Q: What does mBEEF give for InO (No. 139)?
A: The calculated energy gap is 0.9 eV.

Task: estimate the MACE-MPA-0 (machine-learned potential) result for RhV5Si2 (No. 115).
Answer: bulk modulus K 195 GPa

Q: What does DFT (PBEsol) give for orthorhombic PtSi (under biaxial strain of +3% in the (100) plane, other dimensions fixed) (remark: without LO-TO splitting)?
A: The highest-frequency Γ mode without LO–TO splitting is 381 cm^-1.

Task: estimate the DFT-LDA result for PtVTa2 (No. 123).
Answer: volume 15 Å^3/atom

Task: estimate the DFT (PBEsol) result for RbMgAuSe2 (Cmme) (on the lattice of RbMgAuTe2) (remark: without LO-TO splitting).
Answer: highest-frequency Γ mode without LO–TO splitting 305 cm^-1

Q: What does hybrid DFT (HSE06) give for TlKRb2Cl4 (No. 10)?
A: The mass per unit volume is 3.292 g/cm3, the mean NN distance is 3.245 angstrom, the lattice parameter a is 8.009 angstrom, the lattice parameter b is 4.630 angstrom, the c-axis lattice parameter is 8.023 angstrom and the conventional-cell β is 109.4 degrees.

Experimentally, ZnGaInO4 (R-3m) has a band gap of 3.5 eV (single crystal).
Task: estimate the r2SCAN0 result for ZnGaInO4 (No. 160).
Answer: calculated minimum direct energy gap 4.016 eV

Q: What does vdW-DF give for YFI2 (No. 194) ((11-20) biaxial strain, ε = -3%) (remark: without LO-TO splitting)?
A: The highest-frequency Γ mode without LO–TO splitting is 298 cm^-1.

Q: What does DFT (PBEsol) give for Ni5ZrAs (No. 123)?
A: The volume is 13 Å^3/atom.

Q: What does N12 give for InKO2 (No. 194)?
A: The ε(0) is 10.

Task: estimate the DFT (r2SCAN) result for Ga5N2As3 (No. 160) (at a pressure of 3 GPa).
Answer: wavenumber of the lowest-lying optical phonon at the Brillouin zone centre (negative if imaginary) 47.52 cm^-1

Task: estimate the rev-vdW-DF2 result for NiPt2Fe (No. 123) (-1.5% [001] uniaxial strain).
Answer: net magnetization 1.2 μB/atom

Q: What does DFT (r2SCAN) give for InTi3B4 (No. 47)?
A: The formation enthalpy is -0.8 eV per atom.

Task: estimate the DFT-LDA result for ordered CdCl1.5Br0.5 (No. 25).
Answer: electron effective mass 0.30 m0

Q: What does DFT (PBEsol) give for Al3CuRu2 (No. 123)?
A: The formation enthalpy is -0.6 eV per atom.

Experimentally, unstrained ZnS (F-43m) has a highest zone-centre phonon of 277 cm⁻¹ (Raman scattering at room temperature).
Q: What does PET-OMat-S+D3(BJ) (machine-learned potential) give for hexagonal ZnS (under +2.25% shear between [1-100] and [0001]) (remark: without LO-TO splitting)?
A: The highest-frequency Γ mode without LO–TO splitting is 340 cm^-1.

Task: estimate the WC result for MgLa2Ca (No. 99) (in the CaLa2Zn lattice).
Answer: electronic density of states near the Fermi level (within about 0.2 eV) 1.176 states/eV per atom and mean Fermi speed 2.805 10⁵ m/s

Task: estimate the hybrid DFT (HSE06) result for ZnNi2Sc3 (No. 123) ((100) biaxial strain, ε = -1.2%).
Answer: volume 17 Å^3/atom

Q: What does hybrid DFT (HSE06) give for InCu3Y2 (No. 8) (remark: doubtful: it includes the strain energy of another functional's geometry)?
A: The formation enthalpy is -0.3 eV per atom.

Task: estimate the DFT-LDA result for VTe2 (No. 164) (remark: doubtful).
Answer: formation enthalpy -0.3 eV per atom

Task: estimate the DFT (PBEsol) result for ordered Na2AuP0.5Sb0.5 (No. 38).
Answer: formation enthalpy -0.4 eV per atom

Q: What does DFT (r2SCAN) give for ordered MgSe0.6Te0.4 (No. 44)?
A: The mean clamped-ion dielectric constant is 4.602 and the isotropically averaged refractive index n(λ → ∞) is 2.145.

Q: What does rMS-RPBEl give for MgIn2Ru3Ir3Sn3 (Imm2)?
A: The electronic density of states near the Fermi level (within about 0.4 eV) is 0.287 states/eV per atom.

Q: What does DFT (PBEsol) give for ordered LiHgP0.5Sb0.5 (No. 160) (-1% [1-100] uniaxial strain)?
A: The wavenumber of the lowest-lying optical phonon at the Brillouin zone centre (negative if imaginary) is 28.89 cm^-1.